Calculated properties

Within PBEsol, the chromium oxide Cr2O3 in #167 (+1% biaxial strain in the (11-20) plane, other dimensions held) (remark: doubtful) is found to have a mh* (harmonic average over directions) of 2.589 mₑ.
Within PBEsol, γ-P3N5 (-3.6% uniaxial strain along [001]) is found to have a softest optical mode frequency at q = 0 (negative if unstable) of 257.8 cm⁻¹, a mean clamped-ion dielectric constant of 5.484 and a static refractive index n(0) averaged over directions of 2.342.
Within rev-vdW-DF2, the palladium nickel germanide PdNiGe2 in #31 (+0.75% biaxial strain in the (001) plane) is found to have a density of electronic states g(E) within roughly 0.2 eV on either side of the Fermi level of 0.316 states/eV per atom.
Within MACE-MPA-0 (machine-learned potential), hexagonal Mg2Ni (-0.5% biaxial strain in the (11-20) plane) is found to have an elastic strain energy of 0.327 meV per atom and a mean in-plane stress σ∥ (positive = tensile) of -0.606 GPa.
Within rev-vdW-DF2, Ti2NbN3 in C2/m (C2/m order with 44% unlike pairs) (remark: doubtful: it includes the strain energy of another functional's geometry) is found to have an enthalpy of formation of -1.71 eV atom⁻¹.
In experiments on GaAlO3 (alloy, R-3c), the band gap is 6.45 eV (film, XPS energy-loss onset). Within HSE06@PBE, monoclinic GaAlO3 in #12 is found to have a theoretical electronic band gap of 5.15 eV.
Within PBE, Sn6SSe2Te3 in C2/m (remark: doubtful: it includes the strain energy of another functional's geometry) is found to have an enthalpy of formation of -0.33 eV atom⁻¹.
InGaAsSb in Pmm2 was studied in PBE, where its distance from antimony to the furthest atom in its first coordination sphere equals 2.819 Å.
Within PBEsol, the Nb-W compound NbW in #65 (remark: without LO-TO splitting) is found to have an ω_max(Γ) of 235 cm⁻¹.
Within PBEsol, the Mn-Fe-Pt-Ni compound Mn2FePtNi4 in #25 is found to have a volume of 11.4 Å3/atom.
Ge1 Si5 in #6 (+3.6% shear strain between [010] and [001]) was studied in PBEsol, where its elastic strain energy equals 4.512 meV per atom and its shear stress equals 1.956 GPa.
C1 N1 Nb1 Ta1 in #123 (+2.4% biaxial strain in the (100) plane, other dimensions held) was studied in revPBE, where its density of electronic states g(E) within roughly 0.2 eV on either side of the Fermi level equals 0.419 states/eV per atom and its mean carrier speed at the Fermi energy equals 8.088 10⁵ m/s.